Computed values

CoF2 (space group P42/mnm) by r²SCAN => maximum on-site magnetic moment 2.59 μB, spontaneous magnetization 0.00 T, energy of the lowest non-ferromagnetic order relative to the ferromagnetic state -16 meV per magnetic atom; vs experiment: ordered moment 2.57 μB (rutile, powder, for Co, neutron diffraction)
Eu4N2HCl (space group R-3m, No. 166) by r²SCAN (remark: the magnetic order is undecided) => maximum on-site magnetic moment 6.65 μB, spontaneous magnetization 2.14 T, unsigned degree of spin polarisation at E_F 100 %, energy of the lowest non-ferromagnetic order relative to the ferromagnetic state 0.0 meV per magnetic atom
Cu2NiF6 (space group P2_1/c, No. 14) by r2SCANh => maximum on-site magnetic moment 1.73 μB, spontaneous magnetization 0.00 T, energy of the lowest non-ferromagnetic order relative to the ferromagnetic state -19 meV per magnetic atom
Fe2CrF6 (space group P2, No. 3) by r2SCAN+U => maximum on-site magnetic moment 3.48 μB, spontaneous magnetization 0.00 T, energy of the lowest non-ferromagnetic order relative to the ferromagnetic state -16 meV per magnetic atom
K6Mn9Te4O24 (space group P-1) by r2SCAN+U (remark: the magnetic order is undecided) => maximum on-site magnetic moment 4.24 μB, spontaneous magnetization 0.09 T, energy of the lowest non-ferromagnetic order relative to the ferromagnetic state -22 meV per magnetic atom
Li4TlRuO6 (space group C2) by r²SCAN => maximum on-site magnetic moment 1.59 μB, spontaneous magnetization 0.00 T, energy of the lowest non-ferromagnetic order relative to the ferromagnetic state -42.5 meV per magnetic atom
LiCo3Rh4 (space group P4/mmm, No. 123) by r²SCAN => maximum on-site magnetic moment 2.44 μB, spontaneous magnetization 1.24 T, unsigned degree of spin polarisation at E_F 67 %, energy of the lowest non-ferromagnetic order relative to the ferromagnetic state 208 meV per magnetic atom
Ba8LaCo (space group P-3m1, No. 164) by r²SCAN => maximum on-site magnetic moment 1.80 μB, spontaneous magnetization 0.03 T, unsigned degree of spin polarisation at E_F 19 %
CdMn2S4 (space group I4_1/amd, No. 141) by r2SCAN+rVV10 => maximum on-site magnetic moment 3.62 μB, spontaneous magnetization 0.00 T, energy of the lowest non-ferromagnetic order relative to the ferromagnetic state -39.4 meV per magnetic atom
CsPbCo2O6 (space group P312) by r2SCAN+rVV10 => maximum on-site magnetic moment 0.85 μB, spontaneous magnetization 0.00 T
Cs3EuI5 (space group I4/mcm) by PBE => maximum on-site magnetic moment 6.88 μB, spontaneous magnetization 0.16 T, energy of the lowest non-ferromagnetic order relative to the ferromagnetic state 0.0 meV per magnetic atom
Ba3VO3(BO3) (space group P-1, No. 2) by r2SCAN+U => maximum on-site magnetic moment 1.31 μB, spontaneous magnetization 0.00 T, energy of the lowest non-ferromagnetic order relative to the ferromagnetic state -228.6 meV per magnetic atom
GdCBr (space group C2/m, No. 12) by r2SCAN+rVV10 => maximum on-site magnetic moment 6.90 μB, spontaneous magnetization 0.00 T, unsigned degree of spin polarisation at E_F 0.0 %, energy of the lowest non-ferromagnetic order relative to the ferromagnetic state -12 meV per magnetic atom
Ag2MnF6 (space group P-3m1, No. 164) by r²SCAN => maximum on-site magnetic moment 2.46 μB, spontaneous magnetization 0.00 T, energy of the lowest non-ferromagnetic order relative to the ferromagnetic state -1 meV per magnetic atom
FeP2O7 (space group C2) by r2SCAN+U => maximum on-site magnetic moment 3.98 μB, spontaneous magnetization 0.40 T
RbF3 (space group C2/m, No. 12) by PBE0 => maximum on-site magnetic moment 0.51 μB, spontaneous magnetization 0.13 T